Cs4K3Ge13 (P3m1) by r2SCAN -> volume 42 Å³/atom
Ba8Ti6O19(O2) (Pm) by r2SCAN+U+rVV10 -> volume 14 Å³/atom
majindeite (Mg2Mo3O8) by r2SCAN+rVV10 -> volume 11 Å³/atom [measured: volume 10.93 Å³/atom (293 K, diffraction)]
Ni2Tl2Ga (P-3m1) by r2SCAN -> volume 20 Å³/atom
Ta4Mo9Sb2As2 (C2/m), no spin by r2SCAN -> volume 17 Å³/atom
Sm18Si4As17 (P-3m1) by r2SCAN -> volume 25 Å³/atom
GdLuScH3O3 (Imm2) by r2SCAN -> volume 11 Å³/atom
La23TcO25(O2)11F (Pm) by r2SCAN -> volume 15 Å³/atom